* LiFeF4 [P21/c]: r2SCAN+U average volume per atom 10.9 Å³/atom
* orthorhombic La2CoO4 [Cmce]: r2SCAN+U+rVV10 average volume per atom 13.8 Å³/atom; vs measured: volume 13.50 Å³/atom (diffraction)
* tetragonal In2CrS4 [No. 141], double counting: following, kelvin: 600: PBEsol+DMFT at 600 K magnetic-ion share of the DMFT DOS at the gap edge where that share is smaller (0 if gapless or if a wide band sets the gap) 0.0 %
* trigonal IrTeI [No. 156]: DFT-HSE06 calculated lowest direct bandgap 1.60 eV, calculated SOC-corrected band gap 0.98 eV
* inverse Heusler Fe2NiAl: DFT-PBE site magnetic moment (max.) 2.63 μB, μ0M 1.19 T, magnitude of the spin polarisation P at the Fermi energy 2 %, min(E_non-FM) − EFM 55 meV per magnetic atom; vs measured: saturation moment per atom 1.115 μB (inverse Heusler, Hg2CuTi type, SQUID magnetometry)
* MgTa2B6 [R-3m]: DFT-PBE magnetic moment per atom 0.00 Bohr magnetons per atom
* tetragonal YTiOs [No. 129]: DFT-PBE formation energy from the elements -0.32 eV per atom
* Cr5Se5S2Cl [Cm]: DFT-r2SCAN calculated density 4.81 g/cc, cohesive energy of the solid 3.81 eV per atom, density of states at the Fermi level 0.029 per eV per atom
* orthorhombic LuBiO2Cl2 [No. 38]: r2SCAN+rVV10 formation energy from the elements -2.40 eV per atom
* tetragonal CeB3C [No. 127]: DFT-PBE incompressibility 208 GPa
* rhombohedral La2Ir5B2 [No. 166]: DFT-r2SCAN formation energy from the elements -0.77 eV per atom
* orthorhombic BaCuScSe3 [No. 63]: DFT-r2SCAN average volume per atom 24.1 Å³/atom
* NaCaLuF6 [P3]: DFT-HSE06 calculated band gap Eg 9.65 eV
* orthorhombic IrIn2 [No. 70]: DFT-PBE magnetic moment per atom 0.00 Bohr magnetons per atom
* trigonal Ca4Ni3C18 [No. 164]: r2SCAN+rVV10 calculated band gap Eg 0.00 eV
* tetragonal PdCuAu [No. 123]: DFT-r2SCAN calculated density 13.90 g/cc, energy above the convex hull of competing phases 23 meV per atom, cohesive energy of the solid 3.92 eV per atom, density of states at the Fermi level 0.32 per eV per atom